When bulk GaP (F-43m) is measured, the smallest direct gap is 2.76 eV (E0 transition). According to DFT (r2SCAN), the (110) surface plane of GaP (gallium(III) phosphide) (slab thickness = 11.5 Å) has a calculated smallest direct gap of 2.055 eV.
According to hybrid DFT (HSE06), the tetragonal germanium oxide(100) surface (slab thickness = 11.1 Å) has an electron affinity of 5.94 eV.
According to DFT (r2SCAN), the ZnInAlO4(11-20) surface (space group R3m, rhombohedral) (slab thickness = 8.2 Å) has a surface energy of 1.30 J/m².
According to PBE+D3(BJ), the Sr2Ag2AsPb(11-20) surface (space group P-6m2, hexagonal) (slab thickness = 9.4 Å) has a work function of 3.71 eV.
According to DFT (PBE), the (010) surface of PdAuSn8 (space group C222) (5.8 Å film) (remark: doubtful: it includes the strain energy of another functional's geometry) has a surface energy of 0.40 J/m².
According to rev-vdW-DF2, the (100) surface of C54 TiGe2 (space group Fddd) (4.9 Å film) has a work function of 4.48 eV.
According to DFT (PBEsol), the ordered Ge0.25Si0.75O2(100) surface (space group Cmmm, orthorhombic) (slab thickness = 9.1 Å) (remark: doubtful: it includes the strain energy of another functional's geometry) has a surface energy of 1.37 J/m².
According to DFT (PBE), the rock salt scandium mononitride(001) surface (space group Fm-3m, cubic) (slab thickness = 8.9 Å) (remark: doubtful: it includes the strain energy of another functional's geometry) has a surface energy of 1.14 J/m².
According to DFT (PBE), a neutral scandium-on-ruthenium antisite in ScRuP (space group P-62m, hexagonal) (simulation box of 27 atoms) has a density of states within about 0.4 eV of the Fermi level of 0.414 states/eV per atom.
According to revPBE, the ordered CdSe0.5Te0.5(11-20) surface (space group P3m1, trigonal) (slab thickness = 9.1 Å) has a surface energy of 0.13 J/m².
At the DFT (PBE) level, Zn substituting for Bi (site 2 of 2) in MgBi2TiS6 (space group R3) (1 in 6) shows a calculated widest gap near the Fermi level of 0.819 eV and a calculated gap between filled and empty levels of 0.000 eV.
According to RPBE, the Sc2InN3(10-10) surface (space group P-3m1, trigonal) (slab thickness = 5.6 Å) (remark: doubtful: it includes the strain energy of another functional's geometry) has a surface energy of 2.58 J/m².
According to r2SCAN+D3(BJ), an isolated sheet of AlSe (aluminium monoselenide) (space group C2/m, monoclinic) (N = 2 layers) (remark: doubtful) has a mean spacing of the layers of 5.668 Å.
At the DFT (PBEsol) level, SrCu2B2O6 (space group I4/mcm, tetragonal) (remark: not the ground state) shows a calculated band gap of 0.00 eV.
At the DFT (PBEsol) level, the (010) surface of PdNiSi2 (space group Pmc21) (5.8 Å film) shows a mean distance to the nearest neighbour of 2.327 Å, a distance between the film's outermost nuclei of 4.712 Å and a shortest distance between two atoms of 2.295 Å.
When RuSi (phase not stated) is measured, the formation enthalpy is -15.9 kcal/mol, or -0.345 eV/atom (298 K). According to MACE-MPA-0 (machine-learned potential), CsCl-type ruthenium monosilicide has a formation energy of -0.64 eV per atom.
According to SevenNet-0 (machine-learned potential), the indium orthovanadate-V(010) surface (slab thickness = 5.7 Å) has a surface energy of 0.23 J/m².
According to r2SCAN+D3(BJ)-ATM, a neutral O vacancy (site 5 of 6) in Al3GaO6 (space group Cm) (40-atom cell, from the pure elements) has a formation energy of 7.13 eV.
In the lab, KB3H3 (Fm-3m) shows a volume of 12.33 Å³/atom (diffraction). According to DFT (PBEsol), KB3H3 (space group Fm-3m, cubic) has a volume of 11.7 Å³ per atom.
At the DFT (PBEsol) level, niobium replacing titanium (next to 4 Ge and 6 Si) in TiSiGe (space group F222, orthorhombic) (25% Nb doping) shows a density of states within about 0.4 eV of the Fermi level of 0.294 states/eV per atom.
At the rev-vdW-DF2 level, a sheet of O1-CoO2 (space group P-3m1) (2 layers) shows a density of states within about 0.2 eV of the Fermi level of 0.842 states/eV per atom, a spin polarisation near the Fermi level of -56.53 % and a largest spin moment on one atom of 0.637 μB.
At the DFT (PBEsol) level, the MgHgSeTe(11-20) surface (space group P3m1, trigonal) (slab thickness = 8.9 Å) shows a mean distance to the nearest neighbour of 2.614 Å, a distance between the film's outermost nuclei of 7.387 Å and a shortest distance between two atoms of 2.512 Å.
In experiments on C (diamond, Fd-3m), the band gap is 5.5 eV (300 K). According to non-SCC DFTB+LJ (tight binding), C (space group R-3) has a calculated band gap of 6.36 eV.
According to DFT (PBEsol), a neutral gallium-on-phosphorus antisite (next to 4 Ga) in InGa2P3 (space group P63mc, hexagonal) (relative to the pure elements, supercell of 36 atoms) has a formation energy of 2.28 eV.
At the HSEsol level, Ga3Al5N3As5 (space group Cm, monoclinic) (remark: doubtful: the step to a band edge, which was taken from another method's bands, may not hold here) shows a calculated widest gap near the Fermi level of 0.270 eV and a calculated gap between filled and empty levels of 0.270 eV.
At the revPBE level, the (11-20) surface plane of Ni2Ge (dinickel germanide) (space group P63/mmc, hexagonal) (slab thickness = 6.0 Å) shows a work function of 4.49 eV.
According to SevenNet-l3i5 (machine-learned potential), Li2CdCl4 (space group Fd-3m) has a Poisson's ratio (Hill average) of 0.337, a longitudinal speed of sound in a polycrystal of 3.942 km/s, a transverse speed of sound in a polycrystal of 1.954 km/s and an elastic Debye temperature of 231.1 K.
According to PBE+D4, the cubic argentous oxide(111) surface (slab thickness = 8.1 Å) (remark: doubtful: it includes the strain energy of another functional's geometry) has a surface energy of 0.72 J/m².
At the DFT (PBEsol) level, the HfNbCN(11-20) surface (space group R3m, rhombohedral) (slab thickness = 8.0 Å) (remark: doubtful) shows a density of states within about 0.2 eV of the Fermi level of 0.406 states/eV per atom.
In the lab, bulk Mo3InTe3 (P63/m) shows a band gap of 0 eV (a metal, no gap). According to DFT (PBEsol), the Mo3InTe3(0001) surface (space group P63/m, hexagonal) (slab thickness = 11.5 Å) has a calculated band gap of 0.00 eV.
According to hybrid DFT (HSE06), a neutral copper monovacancy (site 2 of 2) in Cu2InGaO4 (space group Pmma, orthorhombic) (simulation box of 32 atoms) (remark: doubtful) has a net spin moment of the cell of 0.111 μB and a largest spin moment on one atom of 0.334 μB.
At the DFT (PBE) level, YNi2Si2 (space group I4/mmm, tetragonal) shows a density of states within about 0.4 eV of the Fermi level of 0.609 states/eV per atom.